Computed values

[N12-SX] MoN2F4 in #2: calculated band gap = 2.12 eV
[SCAN] Ti3AlC in Pm-3m, +2.25% uniaxial strain along [110]: calculated band gap = 0.00 eV
[rVV10] PtNiO4 in P2/m (remark: without LO-TO splitting): highest-frequency Γ mode without LO–TO splitting = 575 cm^-1
[GGA-PBEsol] Ta-W compound Ta3W5 in #25: softest optical mode frequency at q = 0 (negative if unstable) = 104.4 cm^-1, λ = 0.650, conduction-electron mean free path at 300 K = 3.318 nm
[r2SCAN meta-GGA] Ba2Ca4Se5S in #5: volume per atom = 29.3 Å3/atom
[r2SCAN meta-GGA] Ge5Si3 in #8, ε_biax = -2% in the (010) plane: E(ε) − E(0) = 10.70 meV per atom, half-trace of the in-plane stress tensor (compression negative) = -4.050 GPa
[rSCAN] Sr-Zn-In-Al compound SrZnInAl2 in #44: formation enthalpy = -0.33 eV/atom
[v2-sregTM] La2BiO2 in I4/mmm: DOS within ~0.2 eV of EF = 0.160 states/eV per atom
[DFT-LDA] HgTl2PbBr4 (mercury thallium lead bromide) in #12: reciprocal of the direction-averaged inverse hole effective mass = 0.522 m_e
[HSE12s+SOC] Y2In2S (yttrium indium sulfide) in #166, ε_biax = +1% in the (0001) plane: DOS within ~0.2 eV of EF = 0.507 states/eV per atom, E(ε) − E(0) = 1.432 meV per atom, half-trace of the in-plane stress tensor (compression negative) = 0.862 GPa
[LAK] Ti2TaN3 (titanium tantalum nitride) in #139: DOS within ~0.2 eV of EF = 0.422 states/eV per atom
[HSE06 hybrid DFT] In3PAs2 in I4/mmm: DOS within ~0.2 eV of EF = 0.425 states/eV per atom
[r²SCAN+D3(BJ)] Ag2Ga2S3Te in P3m1, on the lattice of In2Ga2S3Te: DOS within ~0.2 eV of EF = 0.393 states/eV per atom
[SCAN+rVV10] Cd-Zr compound CdZr in #129 (remark: doubtful: it includes the strain energy of another functional's geometry): formation enthalpy = -0.16 eV/atom
[GGA-PBEsol] RhSn2 in Fm-3m, -2% biaxial strain in the (001) plane: softest optical mode frequency at q = 0 (negative if unstable) = 134.7 cm^-1
[HSE06 hybrid DFT] KCuO in I4/mmm, +1.5% biaxial strain in the (001) plane: lattice strain perpendicular to the (001) planes = -0.920 %
[HSE06 hybrid DFT] BeHg3SeTe3 in #160: calculated Eg^dir = 0.182 eV
[rVV10] ZnTlF6 (zinc thallium fluoride) in #2 (remark: doubtful: it relaxed to a cell whose proportions differ from the given one's by over 8%): calculated band gap = 0.00 eV
[PET-OMAD-S+D3(BJ) (machine-learned potential)] SrB2Se4 in #66 (remark: without LO-TO splitting): highest-frequency Γ mode without LO–TO splitting = 721 cm^-1
[MACE-MPA-0 (machine-learned potential)] Mg2ZrS2O2 in #8: volume per atom = 18.1 Å3/atom
[PBEsol+DMFT] Ti-Hf-Cu compound Ti3HfCu2 in #123, fixed Sc3HfCu2 cell: maximum dynamically screened moment of a d shell in the paramagnetic state = 0.893 Bohr magnetons, highest instantaneous on-site magnetic moment of the d electrons = 1.843 Bohr magnetons, ratio of the quasiparticle effective mass to the band mass = 1.590
[PBEsol+SOC] NdInOSe2 in #129, at 1.5 gigapascals: DOS within ~0.2 eV of EF = 1.198 states/eV per atom, maximum local spin moment = 2.740 Bohr magnetons, largest orbital moment magnitude on any atom = 2.146 Bohr magnetons
[mBEEF] MgZn3O4 (magnesium zinc oxide) in #156, +0.75% uniaxial strain parallel to [0001]: calculated Eg^dir = 1.890 eV [observed: Mg0.25Zn0.75O (alloy, wurtzite, P63mc): band gap 3.8 eV (film, 300 K, optical absorption)]
[r2SCAN meta-GGA] Na2AsInTe4 in #10: volume per atom = 29.5 Å3/atom
[r²SCAN-L] ScW2B6 (scandium tungsten boride) in #191: volume per atom = 9.0 Å3/atom
[r²SCAN+SOC] AlB3P2Sb2 in #35: DOS within ~0.2 eV of EF = 0.017 states/eV per atom
[HISS] Ru-Rh compound Ru7Rh in #35: calculated band gap = 0.00 eV
[HSE06 hybrid DFT] Mg-Zr-Au compound MgZr2Au3 in #123, fixed MgTi2Au3 cell (remark: without LO-TO splitting): highest-frequency Γ mode without LO–TO splitting = 287 cm^-1
[optB88-vdW] Cs2SeI4 in #139: volume per atom = 51.0 Å3/atom
[GGA-PBEsol] Sr2In2PAs in #187, fixed Sr2Au2PAs cell: DOS within ~0.2 eV of EF = 0.488 states/eV per atom
[r2SCAN meta-GGA] Cu2ZnGeSeSTe2 in Cm: volume per atom = 23.5 Å3/atom
[HSE06@PBE] PbF4 in I4/mmm, +1.5% biaxial strain in the (001) plane: calculated Eg^dir = 4.063 eV